Calculated properties

Within r2SCAN, NbPd3 (101) (Pmmn) is found to have a surface energy of 2.11 J m⁻². CaTi3O7 (P21/m) was studied in r2SCAN, where its self-trapping energy for holes equals 0.67 eV and its self-trapped hole (STH) level above E_v equals 1.94 eV. Within r2SCAN, Be2B2PN5 (C2) is found to have a net magnetization of 0.00 μ_B/atom. Within vdW-DF-cx, Bi2SeS3 (Cmc21) is found to have a ΔE_f of -0.33 eV atom⁻¹. Li8Ag32IF39 (P4) was studied in HSE06, where its calculated E_g equals 1.64 eV. Within r2SCAN, Ca12Hf5GeO24 (110) (P-1) is found to have a surface energy of 0.97 J m⁻². Within HSE06, Na3Ga2(PO4)3 (Ia-3d) is found to have a calculated E_g of 6.46 eV. Within r2SCAN, Gd4Fe3O12 (P-1) (remark: the magnetic order is undecided) is found to have a largest atomic magnetic moment of 6.86 Bohr magnetons, a magnetization of 0.52 T and a magnetic energy difference ΔE = E_other − E_FM (lowest-energy other order) of -18 meV per magnetic atom. ZnBeTeSe (01-18) (R3m) was studied in r2SCAN+rVV10, where its surface energy equals 0.58 J m⁻². AgZnGaTe3 (010) (Cm) was studied in band alignment in G0W0 (on r2SCAN's bands), where its EA (G0W0, most stable surface) equals 4.45 eV. Sr5CuIr4O18 (P1) was studied in r2SCAN, where its average volume per atom equals 14.2 Å³ per atom. Within HSE06, CuAu-ordered GaAlAs2 is found to have a calculated min. direct gap of 1.92 eV. Cd3Sb2I6 (P-3m1) was studied in G0W0@r2SCAN (with r2SCAN's spin-orbit coupling added), where its calculated minimum direct band gap (G0W0+SOC) equals 1.75 eV and its calculated energy difference between the lowest direct and fundamental quasiparticle gaps (G₀W₀ including spin–orbit coupling) equals 0.10 eV. MgSc2Se4 spinel was studied in HSE06, where its calculated E_g equals 2.03 eV. In experiments on it, the optical gap is 2.3 eV (a weak edge, below a stronger one near 2.8 eV, at 295 K, from a Tauc plot of absorption, on a powder). Within r2SCAN, CoAl6Ge2 (P-62m) is found to have a calculated E_g of 0.00 eV. KNdTeSe (R3m) was studied in r2SCAN+rVV10 (remark: 4f levels left out), where its calculated E_g equals 1.63 eV.